DFT (PBE) gives wurtzite indium phosphide [P6₃mc, #186] a bulk modulus B of 60 GPa. As measured, InP (F-43m) has a bulk modulus of 71 GPa (from measured elastic constants).

DFT (PBE) predicts that ZnSiN₂ (zinc silicon nitride) [R3̄m, #166] has a bulk modulus B of 230 GPa.

SCAN gives B1 vanadium carbide a bulk modulus B of 337 GPa.

GFN1-xTB (tight binding) gives GeSi₃ [P4̄m2, #115] a bulk modulus B of 81 GPa.

PET-OMAD-S+D3(BJ) (machine-learned potential) gives WMo3S8 [Pmm2] a bulk modulus B of 82 GPa.

DFT (PBE) predicts that Al [Fm-3m] has a bulk modulus B of 79 GPa. Measurements on it find a bulk modulus of 75.2 GPa.

EAM (force field) predicts that AlCo₄Ti [F4̄3m, #216] has a bulk modulus B of 137 GPa.

DFT-LDA predicts that CuScO₂ (copper scandium oxide) [P6₃/mmc, #194] (using the CuInO₂ cell parameters) has a bulk modulus B of 113 GPa.

PET-OMAD-S (machine-learned potential) predicts that WZr₃Hf₃N₇ [I4mm, #107] has a bulk modulus B of 261 GPa.

DFT (PBEsol) gives Zn₂Hg₂S₃Se [P3m1, #156] a bulk modulus B of 64 GPa.

DFT (PBEsol) gives BeAgN [P2₁/c, #14] a bulk modulus B of 117 GPa.

PBE+D3(BJ) gives HgAg₂ [P6/mmm, #191] a bulk modulus B of 90 GPa.

DFT (PBEsol) gives CsCl-type RuSi [Pm-3m] a bulk modulus B of 278 GPa.

PET-OMat-S (machine-learned potential) predicts that AlScYN₃ [Cm, #8] has a bulk modulus B of 160 GPa.

PET-OMAD-S (machine-learned potential) predicts that AlGaYN₃ [Cm, #8] has a bulk modulus B of 161 GPa.

PET-MAD-S 1.6 (machine-learned potential) gives HfMgSi [P6₃/mmc, #194] a bulk modulus B of 104 GPa.